First-principles data

r²SCAN predicts that NaTeO2Br (P21/m, no. 11) has a formation energy of -1.28 eV/atom.
r²SCAN predicts that CaInTaO5 (C2/c, no. 15) has a formation energy of -2.74 eV/atom.
r²SCAN gives Nd2Co12P7 (P-6, no. 174) a formation energy of -0.68 eV/atom.
r²SCAN gives SrAg2ZrF8 (Pmmm, no. 47) a formation energy of -3.10 eV/atom.
r²SCAN gives RhGe (P21/c) a formation energy of -0.49 eV/atom. Measurements on RhGe (Pnma) find a formation enthalpy of -110 kJ/mol (by direct synthesis calorimetry).
r²SCAN predicts that BaCu3GaS4 (P3221) has a formation energy of -0.94 eV/atom.
r²SCAN gives Ba7Pd5 (C2/m, no. 12) a formation energy of -0.48 eV/atom.
r²SCAN gives MoNi2Pd5 (Pbam, no. 55) a formation energy of 0.00 eV/atom.
r²SCAN gives Li2LaPrO2Se2 (P4mm, no. 99) a formation energy of -2.64 eV/atom.
r²SCAN gives TiVC (I-42d) a formation energy of -0.63 eV/atom.
r²SCAN gives La2CdPtO6 (P21/c, no. 14) a formation energy of -2.37 eV/atom.
r²SCAN gives Nb5ZnB2 (I4/mcm) a formation energy of -0.41 eV/atom.